Simulation summary

Task: estimate the DFT (PBEsol) result for Co2Pd (P-3m1).
Answer: a-axis length 2.588 angstrom, unit-cell parameter c 6.204 angstrom, ρ 10.35 g/cm^3, average distance from each atom to its closest neighbor 2.457 angstrom, minimum distance from Pd to its nearest neighbors 2.588 angstrom and longest Pd bond length in the first coordination shell 2.633 angstrom

Task: estimate the DFT (PBEsol) result for NiWMo2 (No. 35) (-1.6% uniaxial strain along [100]).
Answer: a-axis length 3.167 angstrom, unit-cell edge length b 4.250 angstrom, unit-cell parameter c 8.434 angstrom, ρ 12.71 g/cm^3, average distance from each atom to its closest neighbor 2.559 angstrom and minimum distance from Ni to its nearest neighbors 2.527 angstrom

Task: estimate the DFT (PBEsol) result for PbGeCSi (No. 160) (at 16 GPa).
Answer: a-axis length 3.019 angstrom, unit-cell parameter c 23.68 angstrom, ρ 8.526 g/cm^3, average distance from each atom to its closest neighbor 2.104 angstrom, minimum distance from Si to its nearest neighbors 1.809 angstrom and longest Si bond length in the first coordination shell 1.809 angstrom

Q: What does DFT (PBEsol) give for Au3Ag2Cu2Al2 (No. 156)?
A: The a-axis length is 4.383 angstrom, the unit-cell parameter c is 8.218 angstrom, the ρ is 12.00 g/cm^3, the average distance from each atom to its closest neighbor is 2.628 angstrom, the minimum distance from Cu to its nearest neighbors is 2.537 angstrom and the longest Cu bond length in the first coordination shell is 3.177 angstrom.

Q: What does DFT (PBEsol) give for Mn2CoAu (No. 123) (remark: not the ground state)?
A: The a-axis length is 2.964 angstrom, the ρ is 11.13 g/cm^3, the average distance from each atom to its closest neighbor is 2.557 angstrom, the minimum distance from Co to its nearest neighbors is 2.500 angstrom and the longest Co bond length in the first coordination shell is 2.500 angstrom.

Task: estimate the DFT (PBEsol) result for TiVSi2 (No. 71) (+1% uniaxial strain along [001]).
Answer: a-axis length 3.400 angstrom, unit-cell edge length b 4.202 angstrom, unit-cell parameter c 7.511 angstrom, ρ 4.796 g/cm^3, average distance from each atom to its closest neighbor 2.526 angstrom and minimum distance from Ti to its nearest neighbors 2.547 angstrom

As measured, unstrained NiFe (P4/mmm) has a = 2.533, c = 3.582 Å (diffraction). As measured, unstrained NiFe (tetrataenite, P4/mmm) has a density of 8.28 g/cm³.
Task: estimate the DFT (PBE) result for L10 NiFe (P4/mmm) (+0.5% biaxial strain in the (001) plane).
Answer: a-axis length 2.530 angstrom, unit-cell parameter c 3.567 angstrom, ρ 8.329 g/cm^3, average distance from each atom to its closest neighbor 2.526 angstrom, minimum distance from Ni to its nearest neighbors 2.526 angstrom and longest Ni bond length in the first coordination shell 2.530 angstrom

Task: estimate the DFT (PBE) result for La4Fe3Si5 (No. 38).
Answer: a-axis length 17.41 angstrom, unit-cell edge length b 4.085 angstrom and unit-cell parameter c 7.057 angstrom

Task: estimate the PBE+U result for Sr5VCr4O14 (P-3m1).
Answer: a-axis length 5.672 angstrom and unit-cell parameter c 11.69 angstrom

Q: What does DFT (PBEsol) give for In2GaAl3N6 (No. 8) (-1.5% biaxial strain in the (001) plane)?
A: The a-axis length is 11.84 angstrom, the unit-cell edge length b is 3.198 angstrom, the unit-cell parameter c is 7.801 angstrom, the ρ is 5.395 g/cm^3, the average distance from each atom to its closest neighbor is 1.929 angstrom and the minimum distance from N to its nearest neighbors is 1.880 angstrom.

Q: What does DFT (PBE) give for Ga2AlSbAs2 (P3m1) (-2% uniaxial strain along [11-20])?
A: The a-axis length is 4.183 angstrom, the unit-cell parameter c is 10.28 angstrom, the ρ is 4.736 g/cm^3, the average distance from each atom to its closest neighbor is 2.511 angstrom, the minimum distance from Sb to its nearest neighbors is 2.611 angstrom and the longest Sb bond length in the first coordination shell is 2.681 angstrom.

Q: What does DFT (PBEsol) give for a 2D form of VNi3Te8 (remark: not the ground state)?
A: The a-axis length is 3.630 angstrom, the unit-cell edge length b is 12.38 angstrom, the average distance from each atom to its closest neighbor is 2.546 angstrom, the thickness d from the bottommost to the topmost atom is 3.339 angstrom, the minimum distance from Ni to its nearest neighbors is 2.511 angstrom and the longest Ni bond length in the first coordination shell is 2.573 angstrom.

As measured, unstrained Sb2S3 (orthorhombic, Pnma) has a density of 4.64 g/cm³.
Task: estimate the PBE+D3(BJ) result for diantimony trisulfide (No. 12) (+3% biaxial strain in the (001) plane).
Answer: a-axis length 14.46 angstrom, unit-cell edge length b 3.913 angstrom, unit-cell parameter c 8.697 angstrom, ρ 4.612 g/cm^3, average distance from each atom to its closest neighbor 2.519 angstrom and minimum distance from Sb to its nearest neighbors 2.488 angstrom

Task: estimate the DFT (PBE) result for LaAlRu (No. 74).
Answer: a-axis length 5.877 angstrom, unit-cell edge length b 5.910 angstrom, unit-cell parameter c 6.977 angstrom, ρ 7.317 g/cm^3, average distance from each atom to its closest neighbor 2.748 angstrom and minimum distance from La to its nearest neighbors 2.809 angstrom

Q: What does DFT (PBEsol) give for In2GaAlAs4 (No. 25) (-1.6% biaxial strain in the (100) plane)?
A: The a-axis length is 4.205 angstrom, the unit-cell edge length b is 8.180 angstrom, the unit-cell parameter c is 5.783 angstrom, the ρ is 5.226 g/cm^3, the average distance from each atom to its closest neighbor is 2.493 angstrom and the minimum distance from In to its nearest neighbors is 2.587 angstrom.

Experimentally, unstrained BN (phase not stated) has a density of 2.25 g/cm³ (ceramic, 0 to 5% porosity).
Task: estimate the rev-vdW-DF2 result for boron nitride (No. 42) (+1.2% uniaxial strain along [100]).
Answer: a-axis length 2.543 angstrom, unit-cell edge length b 6.545 angstrom, unit-cell parameter c 4.333 angstrom, ρ 2.286 g/cm^3, average distance from each atom to its closest neighbor 1.449 angstrom and minimum distance from N to its nearest neighbors 1.449 angstrom

Q: What does DFT (PBE) give for ZrSi2N4 (No. 6) (-1% uniaxial strain along [100])?
A: The a-axis length is 7.778 angstrom, the unit-cell edge length b is 3.089 angstrom, the unit-cell parameter c is 7.876 angstrom, the ρ is 3.903 g/cm^3, the average distance from each atom to its closest neighbor is 1.799 angstrom and the minimum distance from Si to its nearest neighbors is 1.710 angstrom.

Task: estimate the DFT (PBEsol) result for Sn3PtS8 (No. 166) (-0.8% biaxial strain in the (0001) plane).
Answer: a-axis length 7.248 angstrom, unit-cell parameter c 17.60 angstrom, ρ 5.026 g/cm^3, average distance from each atom to its closest neighbor 2.459 angstrom, minimum distance from Pt to its nearest neighbors 2.384 angstrom and longest Pt bond length in the first coordination shell 2.384 angstrom

Task: estimate the DFT (PBE) result for Zn4SSeTe2 (No. 6).
Answer: a-axis length 7.216 angstrom, unit-cell edge length b 4.172 angstrom, unit-cell parameter c 7.221 angstrom, ρ 5.086 g/cm^3, average distance from each atom to its closest neighbor 2.473 angstrom and cell angle beta (conventional cell) 109.5 °

Task: estimate the DFT (PBE) result for Mn2GaAl2Ge (No. 99) (-0.8% biaxial strain in the (001) plane).
Answer: a-axis length 3.842 angstrom, unit-cell parameter c 6.056 angstrom, ρ 5.688 g/cm^3, average distance from each atom to its closest neighbor 2.563 angstrom, minimum distance from Ga to its nearest neighbors 2.569 angstrom and longest Ga bond length in the first coordination shell 2.718 angstrom

Task: estimate the DFT (PBE) result for Pd2InSb (No. 51) (-2% biaxial strain in the (010) plane).
Answer: a-axis length 5.514 angstrom, unit-cell edge length b 4.273 angstrom, unit-cell parameter c 6.966 angstrom, ρ 9.095 g/cm^3, average distance from each atom to its closest neighbor 2.742 angstrom and minimum distance from Sb to its nearest neighbors 2.725 angstrom

Q: What does DFT (PBE) give for Zr3Co2Si7 (No. 65)?
A: The a-axis length is 3.957 angstrom, the unit-cell edge length b is 23.52 angstrom and the unit-cell parameter c is 3.877 angstrom.

Task: estimate the PBE+D3(BJ) result for Sn2Pt2S7Se (No. 156).
Answer: a-axis length 3.634 angstrom, unit-cell parameter c 21.38 angstrom, ρ 6.322 g/cm^3, average distance from each atom to its closest neighbor 2.498 angstrom, minimum distance from Sn to its nearest neighbors 2.573 angstrom and longest Sn bond length in the first coordination shell 2.672 angstrom

Q: What does DFT (PBEsol) give for WTiO4 (Pnc2)?
A: The a-axis length is 4.940 angstrom, the unit-cell edge length b is 4.618 angstrom, the unit-cell parameter c is 5.624 angstrom, the ρ is 7.654 g/cm^3, the average distance from each atom to its closest neighbor is 1.943 angstrom and the minimum distance from O to its nearest neighbors is 1.928 angstrom.

Q: What does DFT (PBEsol) give for ScGaB2N4 (No. 38) (-0.5% uniaxial strain along [010])?
A: The a-axis length is 2.866 angstrom, the unit-cell edge length b is 5.621 angstrom, the unit-cell parameter c is 8.851 angstrom, the ρ is 4.480 g/cm^3, the average distance from each atom to its closest neighbor is 1.713 angstrom and the minimum distance from B to its nearest neighbors is 1.580 angstrom.

Q: What does rev-vdW-DF2 give for Ge2Sb4Se3Te5 (No. 160)?
A: The a-axis length is 4.195 angstrom, the unit-cell parameter c is 77.59 angstrom, the ρ is 6.351 g/cm^3 and the average distance from each atom to its closest neighbor is 2.930 angstrom.

Task: estimate the PBE+D3(BJ) result for TaSnSe4 (P2/m).
Answer: a-axis length 5.908 angstrom, unit-cell edge length b 3.630 angstrom, unit-cell parameter c 6.774 angstrom, ρ 7.038 g/cm^3, average distance from each atom to its closest neighbor 2.619 angstrom and cell angle beta (conventional cell) 91.28 °

Task: estimate the DFT (PBE) result for CaMnPb2 (No. 119) (+2% biaxial strain in the (001) plane).
Answer: a-axis length 4.643 angstrom, ρ 7.749 g/cm^3, average distance from each atom to its closest neighbor 3.087 angstrom, minimum distance from Pb to its nearest neighbors 2.862 angstrom, longest Pb bond length in the first coordination shell 3.534 angstrom and ε_⊥ (normal to the (001) plane) -2.918 %

When unstrained Zr6FeTe2 (P-62m) is measured, a = 7.757, c = 3.625 Å (powder XRD).
Task: estimate the DFT (PBE) result for Zr6FeTe2 (No. 189) (-3% biaxial strain in the (0001) plane).
Answer: a-axis length 7.599 angstrom, unit-cell parameter c 3.715 angstrom, ρ 7.673 g/cm^3, average distance from each atom to its closest neighbor 2.799 angstrom, minimum distance from Fe to its nearest neighbors 2.597 angstrom and longest Fe bond length in the first coordination shell 2.597 angstrom

Q: What does PBE+D3(BJ) give for In3GaSe4 (No. 156) (+2% biaxial strain in the (0001) plane)?
A: The a-axis length is 4.041 angstrom, the unit-cell parameter c is 16.38 angstrom, the ρ is 5.234 g/cm^3, the average distance from each atom to its closest neighbor is 2.634 angstrom, the minimum distance from In to its nearest neighbors is 2.632 angstrom and the longest In bond length in the first coordination shell is 2.795 angstrom.

Experiment gives Li2ZnSnS4 (phase not stated) a density of 3.173 g/cm³ (calculated from X-ray cell).
Task: estimate the DFT (PBE) result for Li2ZnSnS4 (No. 82).
Answer: a-axis length 5.684 angstrom, unit-cell parameter c 10.86 angstrom, ρ 3.089 g/cm^3, average distance from each atom to its closest neighbor 2.393 angstrom and shortest Sn nearest-neighbor distance 2.429 angstrom

Q: What does DFT (PBE) give for AuInSn3 (No. 9) (+0.5% biaxial strain in the (100) plane)?
A: The a-axis length is 12.14 angstrom, the unit-cell edge length b is 6.755 angstrom, the unit-cell parameter c is 6.425 angstrom, the ρ is 8.421 g/cm^3, the average distance from each atom to its closest neighbor is 2.906 angstrom and the minimum distance from Au to its nearest neighbors is 2.892 angstrom.